Nb₄N₅(110) [No. 87] (19.3 Å thick film) was studied in r2SCAN+SOC, where its work function equals 3.4 eV. The (110) surface of RuNi4Al5 [C2/m] (7.7 Å film) was studied in DFT-r2SCAN, where its mean distance to the nearest neighbour equals 2.396 Å, its distance between the film's outermost nuclei equals 6.809 Å and its shortest distance between two atoms equals 2.294 Å. Al₄GaP₂As₃(100) [No. 44] (7.9 Å thick film) was studied in DFT-HSE06, where its mean distance to the nearest neighbour equals 2.376 Å, its distance between the film's outermost nuclei equals 6.672 Å and its shortest distance between two atoms equals 2.330 Å. Within HISS, AgYCaS₃(100) [No. 11] (14.6 Å thick film) is found to have an ionization potential of 6.4 eV. A sheet of Ga₂Mg₂S₂Se₃ [No. 164] (layer count 1) was studied in r2SCAN+rVV10, where its cleavage energy equals 0.3 J/m². Ag₂SrS₂(0001) [No. 164] (20.7 Å thick film) was studied in PET-MAD-S 1.6 (machine-learned potential), where its surface energy equals 0.4 J/m². Within DFT-HSE06, the (11-20) surface of Sc2NS [P63/mmc] (6.6 Å film) is found to have a work function of 2.7 eV. Sb substituting for Te in MnTe [I-4m2] (1 in 16) was studied in DFT-PBEsol, where its substitution energy equals 1.6 eV. Within DFT-r2SCAN, PdCo₂Se₄ [No. 12] is found to have a bulk modulus of 91 GPa. Within SCAN, As at the Ge position (As_Ge) (4-fold site) in Ga₄AgSr₂Ge₃ [No. 21] (1 in every 9 substituted) is found to have a density of states within about 0.4 eV of the Fermi level of 0.313 states/eV per atom. Within DFT-r2SCAN, CuSrSF [No. 129] is found to have a volume of 17 Å³ per atom. In the lab, it shows a volume of 16.94 Å³/atom (diffraction). Within DFT-r2SCAN, Al₂Ga₂Rh₃(0001) [No. 166] (13.5 Å thick film) (remark: doubtful) is found to have a work function of 4.7 eV. Within DFT-HSE06, the (101) surface of Ba2La4As3N2 [I4/mmm] (9.5 Å film) is found to have a calculated band gap of 0.0 eV. Ga₂BP₃(112̄0) [No. 156] (5.4 Å thick film) was studied in DFT-HSE06, where its ionization potential equals 5.6 eV. Within BEEF-vdW, Mg substituting for Zn in HfPd9Zn2 [P4/mmm] (1 in 4) is found to have a density of states within about 0.4 eV of the Fermi level of 0.817 states/eV per atom. Within sX-LDA, BaHBr₂ [No. 10] is found to have a calculated widest gap near the Fermi level of 5.234 eV and a calculated gap between filled and empty levels of 5.234 eV. BaPbO3 [Imma] was studied in DFT-HSE06, where its calculated widest gap near the Fermi level equals 0.549 eV and its calculated gap between filled and empty levels equals 0.549 eV. Zn₅CuAg₄(110) [No. 123] (4.2 Å thick film) was studied in DFT-r2SCAN, where its mean distance to the nearest neighbour equals 2.611 Å, its distance between the film's outermost nuclei equals 2.808 Å and its shortest distance between two atoms equals 2.519 Å. Zr at the Nb position (Zr_Nb) in Mo₅Nb₄ [No. 139] (1 in every 12 substituted) was studied in DFT-r2SCAN, where its lattice constant a equals 9.678 Å, its lattice constant c equals 3.207 Å, its mean distance from the doped site to its 14 nearest neighbours equals 3.014 Å and its change in volume per atom equals 0.701 %. In₂B₂PAs₃(010) [No. 8] (7.5 Å thick film) was studied in r2SCAN+D3(BJ)-ATM, where its electron affinity equals 4.0 eV. A neutral O vacancy defect (Vac_O) (next to 4 Bi) in Bi₄BaO₆Cl₂ [No. 139] (26-atom host supercell) was studied in rVV10, where its density of states within about 0.4 eV of the Fermi level equals 0.237 states/eV per atom. Within r2SCAN+rVV10, Co₂NbMg(110) [No. 225] (4.2 Å thick film) is found to have a density of states within about 0.2 eV of the Fermi level of 0.922 states/eV per atom, a spin polarisation near the Fermi level of -39.77 % and a largest spin moment on one atom of 1.130 μB. Mo12Ir2PtAl [Pmm2] was studied in r2SCAN+SOC, where its density of states within about 0.4 eV of the Fermi level equals 0.844 states/eV per atom. Sc₂SiS(112̄0) [No. 166] (9.2 Å thick film) was studied in DFT-r2SCAN, where its surface energy equals 1.5 J/m². Within DFT-PBEsol, Mg at the Fe position (Mg_Fe) in Fe₃Ge [No. 221] (1 in every 24 substituted) is found to have a density of states within about 0.4 eV of the Fermi level of 0.938 states/eV per atom, a spin polarisation near the Fermi level of -50.78 %, a net spin moment of the cell of 46.56 μB and a largest spin moment on one atom of 2.207 μB. A neutral O interstitial (Oᵢ) in Ag₅Sr [No. 216] (24-atom supercell, Ag-rich conditions) was studied in DFT-HSE06 (remark: doubtful: it includes the strain energy of another functional's geometry), where its formation energy equals -1.4 eV. ScInSe2 [R-3m] was studied in DFT-HSE06, where its lattice constant a equals 3.924 Å, its lattice constant c equals 23.06 Å, its density equals 5.146 g/cm³, its mean distance to the nearest neighbour equals 2.856 Å and its shortest distance between two atoms equals 2.725 Å. Within DFT-HSE06, Ni₂La₃Si₃(110) [No. 63] (7.6 Å thick film) is found to have a density of states within about 0.2 eV of the Fermi level of 0.506 states/eV per atom. Within DFT-PBEsol, Pd at the Ni position (Pd_Ni) in NiMo₃ [No. 223] (1 in every 8 substituted) is found to have a substitution energy of 0.2 eV. Within DFT-r2SCAN, a neutral F vacancy defect (Vac_F) in PbNaCsF₆ [No. 149] (27-atom host supercell) is found to have a net spin moment of the cell of 1 μB and a largest spin moment on one atom of 0.164 μB. A neutral Cd vacancy defect (Vac_Cd) (site 4 of 4) in Cd₇Se₅Te₂ [No. 119] (28-atom supercell, elemental reference states) was studied in DFT-PBEsol, where its formation energy equals 2.3 eV. Ga₄La₉ [No. 87] was studied in DFT-PBEsol, where its density of states within about 0.4 eV of the Fermi level equals 1.082 states/eV per atom, its shear modulus (Hill average) equals 16.57 GPa, its Young's modulus (Hill average) equals 43.98 GPa, its elastic constant C11 equals 63.67 GPa, its elastic constant C12 equals 46.36 GPa and its elastic constant C13 equals 33.25 GPa.